Computed values

formula & symmetry & case & experimental value & method & atomic volume [A^3/atom] \\
\hline
B2 TiRu & - & - & volume = 14.47 Å³/atom (diffraction) & DFT-r2SCAN & 14.5 \\
Na2HgO2 & I4/mmm & -1.5% biaxial strain in the (001) plane & unstrained Na2HgO2 (I4/mmm): volume = 15.58 Å³/atom (diffraction) & DFT-r2SCAN & 14.8 \\